Computed values

## ordered W0.5Mo0.5SSe in P3m1
PBE+D3(BJ) results
remark: without LO-TO splitting
ω_max(Γ): 437 1/cm

## alpha-Zr in P63/mmc, +2.25% shear strain between [0001] and [1-100]
CHGNet 0.3.0 (machine-learned potential) results
remark: without LO-TO splitting
ω_max(Γ): 120 1/cm

## hexagonal GST, biaxially strained by -2.4% in the (0001) plane, cell otherwise fixed
DFT (LDA) results
remark: without LO-TO splitting
ω_max(Γ): 181 1/cm
measured: unstrained Ge2Sb2Te5 (alloy, P-3m1): highest zone-centre phonon = 173.4 cm⁻¹ (Raman scattering at 633 nm)

## Sr2BiTaO6 in P4/mmm
MACE-MPA-0 (machine-learned potential) results
remark: without LO-TO splitting
ω_max(Γ): 751 1/cm